Compound & Space group & Case & Functional & Remark & Result & experimental value \\
\hline
Cu2SiCl6 & R3 & - & HSE06+D3(BJ) & - & calculated band gap 3.43 eV & - \\
KZnHgGaSe4 & I-4 & - & r2SCAN meta-GGA & - & energy of formation -0.67 eV/atom & - \\
TaIrPtNi & I4̄m2, No. 119 & - & DFT (PBEsol) & - & volume 14.1 Å³/atom & - \\
CaGeSe₂ & Pm, No. 6 & - & DD-PBE0 & - & calculated band gap 1.04 eV & - \\
ZrPtPd₂ & P4/mmm, No. 123 & - & mBEEF & - & energy of formation -1.01 eV/atom & - \\
Pb3SnS2Se2 & Cmmm & at 6 GPa & WC & - & calculated band gap 0.00 eV & - \\
spinel ZnGa₂O₄ & Fd3̄m, No. 227 & uniaxial strain ∥ [111]: -1.5% & r2SCAN+D3(BJ)-ATM & - & static permittivity 10.2 & unstrained ZnGa2O4 (Fd-3m): static permittivity = 10.5 (microwave Hakki-Coleman resonator) \\
CuNbO₃ & C2/m, No. 12 & (001) plane strained biaxially by +2.4% & DFT (PBEsol) & - & volume 14.4 Å³/atom & unstrained CuNbO3 (C2/m): volume = 13.54 Å³/atom (diffraction) \\
V₃Zn₆Al₂Ga & C2/m, No. 12 & (001) plane strained biaxially by -2.25% & HSE06 hybrid DFT & - & volume 13.5 Å³/atom & - \\
SrLaAuGa & F-43m & - & DFT (PBEsol) & - & elastic constant C44 29.31 GPa; Poisson's ratio (Hill average) 0.317; longitudinal speed of sound in a polycrystal 3.292 km/s; transverse speed of sound in a polycrystal 1.705 km/s; elastic Debye temperature 191.0 K & - \\
MoAl & Pm-3m & - & r2SCAN meta-GGA & without LO-TO splitting & top optical phonon 329 cm-1 & - \\
Hf₄TaW₃Si₄ & I4̄2m, No. 121 & (001) plane strained biaxially by -2.25% & r2SCAN meta-GGA & doubtful & density of states within about 0.4 eV of the Fermi level 0.415 states/eV per atom & - \\
C15 TaV₂ & Fd3̄m, No. 227 & - & r2SCAN meta-GGA & without LO-TO splitting & top optical phonon 357 cm-1 & - \\
Mg₃STe₂ & P3̄m1, No. 164 & - & HISS & - & calculated smallest direct gap 2.429 eV & - \\
Cs₂SbOF₅ & I4mm, No. 107 & fixed Cs₂BiOF₅ cell & r2SCAN meta-GGA & - & lowest optical phonon at the zone centre (negative if imaginary) 39.79 cm⁻¹; mean electronic relative permittivity 2.077; long-wavelength refractive index (mean over directions) 1.441; birefringence (extraordinary less ordinary index) 0.011 & - \\
PtIr₂Cu₃ & P6̄m2, No. 187 & (0001) plane strained biaxially by +0.75% & r2SCAN-L & - & density of states within about 0.2 eV of the Fermi level 1.161 states/eV per atom; energy relative to the unstrained cell 1.992 meV/atom; mean in-plane stress, positive in tension 3.097 GPa & - \\
InAl₃P₃As & P3m1, No. 156 & - & DFT-LDA & - & volume 21.7 Å³/atom & - \\
AlB₂P₂As & I4̄m2, No. 119 & (100) plane strained biaxially by +1.5% & r2SCAN meta-GGA & - & lattice constant c 15.44 Å; density 3.317 g/cm³; mean distance to the nearest neighbour 2.104 Å; shortest distance from Al to its first shell of neighbours 2.319 Å; longest distance from Al to its first shell of neighbours 2.331 Å; strain normal to the (100) plane -0.515 % & - \\
CsAcSeTe & R3m, No. 160 & uniaxial strain ∥ [0001]: -2.4%, transverse dimensions constant & DFT (PBEsol) & - & lowest optical phonon at the zone centre (negative if imaginary) 53.05 cm⁻¹ & - \\
Sc3GaAl2N6 & P3m1 & - & HSE06 hybrid DFT & - & calculated band gap 4.33 eV & - \\
Sn₆Si₅Ge & Cm, No. 8 & - & DFT (PBEsol) & doubtful: it relaxed to a cell whose proportions differ from the given one's by over 8% & volume 27.0 Å³/atom & - \\
Ag2LuGaSe4 & I-4 & - & PET-MAD-S 1.6 (machine-learned potential) & - & lowest optical phonon at the zone centre (negative if imaginary) 21.67 cm⁻¹ & - \\
Ag₂In₅Al & I4/mmm, No. 139 & - & r2SCAN+SOC & - & density of states within about 0.2 eV of the Fermi level 0.442 states/eV per atom & - \\
CrTiSi₃C₅ & P3m1, No. 156 & - & WC & - & largest spin moment on one atom 2.200 μB & - \\
Ga₂Al₄N₅P & P3m1, No. 156 & (112̄0) plane strained biaxially by +1.5% & AM05 & - & density of states within about 0.4 eV of the Fermi level 0.071 states/eV per atom & - \\
Sr₂Zn₂Al & Immm, No. 71 & - & r2SCAN meta-GGA & - & lowest optical phonon at the zone centre (negative if imaginary) 82.77 cm⁻¹ & - \\
In2GaAs3 & P3m1 & - & r2SCAN meta-GGA & - & lattice constant a 4.217 Å; lattice constant c 10.36 Å; density 5.455 g/cm³; mean distance to the nearest neighbour 2.547 Å & - \\
VSi₂ & Fddd, No. 70 & - & DFT (PBEsol) & without LO-TO splitting & top optical phonon 479 cm-1 & - \\
Ca2Au3 & P-3m1 & - & r2SCAN+SOC & - & volume 24.9 Å³/atom & - \\
FrKCl₂ & R3̄m, No. 166 & - & vdW-DF2 & - & calculated band gap 4.12 eV & - \\
BSiPN₄ & R3, No. 146 & - & AFQMC & - & cohesive energy 5.717 eV/atom & - \\
zinc-blende HgTe & - & uniaxial strain ∥ [111]: +2% & DFT (PBEsol) & - & lowest optical phonon at the zone centre (negative if imaginary) 105.9 cm⁻¹; mean lattice thermal conductivity at 300 K 2.186 W/(m K); lattice thermal conductivity across the c axis at 300 K 2.145 W/(m K); lattice thermal conductivity along the c axis at 300 K 2.269 W/(m K); mean lattice thermal conductivity at 300 K with a single isotope of each element 2.196 W/(m K) & HgTe (F-43m): thermal conductivity = 2 W/(m K) (298 K, undoped); unstrained HgTe (F-43m): thermal conductivity = 0.02 W/(cm K) \\